Simulation summary

PBEsol run on NbCu2Ga (P4/mmm) finished: mean atomic volume = 13.7 Å³/atom
PBEsol run on In4GaP4Sb (Imm2) finished: mean atomic volume = 25.9 Å³/atom
MACE-MPA-0 (machine-learned potential) run on AlInO3 (C2/m) finished: mean atomic volume = 12.2 Å³/atom
PBEsol run on wolframite-type gallium niobate finished: mean atomic volume = 10.6 Å³/atom; vs lab value: GaNbO4 (C2): volume = 12.59 Å³/atom (diffraction)
PET-OMat-S+D3(BJ) (machine-learned potential) run on HgZnTe2 (Pna2_1) finished: mean atomic volume = 31.4 Å³/atom
revTPSS run on CsCaHClF (Pmmm) finished: mean atomic volume = 24.3 Å³/atom
LDA run on anatase TiO2 (I41/amd) finished: mean atomic volume = 11.0 Å³/atom; vs lab value: volume = 11.17 Å³/atom (diffraction)
r²SCAN run on GaGe2Sb (I-42d) finished: mean atomic volume = 26.0 Å³/atom
MACE-MPA-0 (machine-learned potential) run on Ba2TiNbO6 (P4/mmm) finished: mean atomic volume = 13.8 Å³/atom
SevenNet-0 (machine-learned potential) run on FePtCu2 (I-4m2) finished: mean atomic volume = 12.9 Å³/atom
SevenNet-0 (machine-learned potential) run on Ag3SbO4 (P4_122) finished: mean atomic volume = 14.6 Å³/atom
r²SCAN run on MgCdSSe (P3m1) finished: mean atomic volume = 25.8 Å³/atom
r²SCAN run on NiPd7Cu4Sn4 (P-43m) finished: mean atomic volume = 15.2 Å³/atom
PBEsol run on Sr2TiMnSe6 (P-3m1) finished: mean atomic volume = 23.2 Å³/atom
r2SCAN+rVV10 run on Ni2AgSn4 (C2/m) finished: mean atomic volume = 19.5 Å³/atom
SevenNet-0 (machine-learned potential) run on YZn2Ga2 (P4/nmm) finished: mean atomic volume = 18.6 Å³/atom